Calculated properties

compound; space group; case; method; remark; result; experiment
ZrVS4; P-3m1, trigonal; -; PBE+D3(BJ); -; formation energy -1.24 eV/atom; -
WGe2; I4/mmm; -; CHGNet 0.3.0 (machine-learned potential); -; volume 15.5 Å³/atom; -
HgMn3Te4; P-3m1, trigonal; spins ferromagnetic; PBE; -; theoretical band gap 0.00 eV; -
Ba4CdO5; I4/mmm; -; PBE; -; "density 5.920 g/cm³; mean distance to the nearest neighbour 2.499 Å; lattice constant a 3.922 Å; lattice constant c 27.05 Å; mean distance from the Cd site to its 2 nearest neighbours 2.311 Å"; -
Sr2Pd2In; C2/c, monoclinic; -; r2SCAN+rVV10; -; density of states within about 0.2 eV of the Fermi level 0.365 states/eV per atom; -
GaBNP; P3m1, trigonal; -; rev-vdW-DF2; -; theoretical band gap 0.00 eV; -
V6Ni6C; Fd-3m, cubic; -; PBE; -; volume 11.6 Å³/atom; -
ordered W0.25Mo0.75N; P-3m1, trigonal; +2% uniaxial strain along [1-100], other dimensions held; LDA; -; "density of states within about 0.2 eV of the Fermi level 0.439 states/eV per atom; energy relative to the unstrained cell 6.842 meV/atom; uniaxial stress, positive in tension 12.24 GPa"; -
spinel CdCr2S4; Fd-3m; spins ferromagnetic; LDA+U; -; largest spin moment on one atom 2.871 μB; CdCr2S4 (normal cubic spinel, Fd-3m): ordered moment 3 μB (single crystal, for Cr, 2 K, SQUID magnetometry)
ordered Hf0.5Ti0.5O2; I-4m2, tetragonal; +1.5% shear strain between [110] and [001]; PBE; "doubtful: the cells may differ in a second way, such as a distortion that only some of them made, so their differences needn't come from the stated change; without LO-TO splitting"; highest zone-center phonon 667 cm-1; -
CuGaSiO4; Cc, monoclinic; -; PBE; doubtful; hole mass (harmonic mean over directions) 3.428 m_e; -
Al3NPAs; P3m1, trigonal; -; PBEsol; -; formation energy -0.50 eV/atom; -
Ca2ZrSnO6; P4/mmm, tetragonal; -; LDA (VWN); -; electron effective mass 0.32 m_e; -
Li2TaSbO6; R3, rhombohedral; at 6 GPa; PBE; -; change in volume -3.983 %; -
tin monosulfide; P63/mmc, hexagonal; -; r2SCAN+rVV10; -; volume 24.4 Å³/atom; SnS (Pnma): volume 24.31 Å³/atom (diffraction)
Ba10InAl10Bi; Pmm2, orthorhombic; +2.4% biaxial strain in the (001) plane; r2SCAN; -; volume 34.1 Å³/atom; -
TiNbO4; P-4m2, tetragonal; at 1.5 GPa; PBEsol; -; "density of states within about 0.2 eV of the Fermi level 0.705 states/eV per atom; spin polarisation near the Fermi level 84.25 %; largest spin moment on one atom 0.352 μB"; -
Y2MnSe4; P3m1, trigonal; at 1.5 GPa; PBEsol; -; largest spin moment on one atom 4.180 μB; -
AgAuS; Cmcm; -; LDA; -; "shear modulus (Hill average) 14.07 GPa; Young's modulus (Hill average) 38.63 GPa; Poisson's ratio (Hill average) 0.372; longitudinal speed of sound in a polycrystal 2.648 km/s; transverse speed of sound in a polycrystal 1.194 km/s"; -
MoReTe4; Cm, monoclinic; -; r2SCAN; -; density of states within about 0.2 eV of the Fermi level 0.419 states/eV per atom; -
BiSb2Te3; P3m1, trigonal; -; PBE+D3(BJ); -; volume 32.0 Å³/atom; -
PbSi2N4; Cc; -; HSE06; -; theoretical smallest direct gap 2.473 eV; -
Pb2HfTiO6; P4/mmm, tetragonal; -; HSE06; -; theoretical band gap 2.82 eV; -
Sn2HfSiO8; P2; -; SevenNet-0 (machine-learned potential); -; lowest optical phonon at the zone centre (negative if imaginary) 129.5 cm⁻¹; -
KMgNiO6I; P312, trigonal; +2.4% biaxial strain in the (0001) plane; r2SCAN; -; strain normal to the (0001) plane -0.490 %; -
TiVCN; R3m; -; PBE; -; formation energy -1.02 eV/atom; -
ilmenite-type MnGeO3; R-3; +1.6% biaxial strain in the (0001) plane; PET-OMat-S (machine-learned potential); -; volume 11.2 Å³/atom; unstrained MnGeO3 (Pbca): volume 12.07 Å³/atom (diffraction)
TiCo2Ni; P4/mmm, tetragonal; -1.6% biaxial strain in the (100) plane; LDA; -; theoretical band gap 0.00 eV; -
ordered Si0.875Ge0.125; P-43m, cubic; +2.4% biaxial strain in the (001) plane; GFN1-xTB (tight binding); -; theoretical band gap 0.16 eV; -
ScZnGaO4; R3m, rhombohedral; -; AM05; -; electron effective mass 0.26 m_e; -
rock-salt ZrC; Fm-3m; -; PBE; -; bulk modulus 224 GPa; bulk modulus 223.1 GPa (rock salt, single crystal, from stiffness constants)
MgNiMn3O8; R-3m, rhombohedral; -; r2SCAN; -; magnetic moment 0.00 μB/atom; -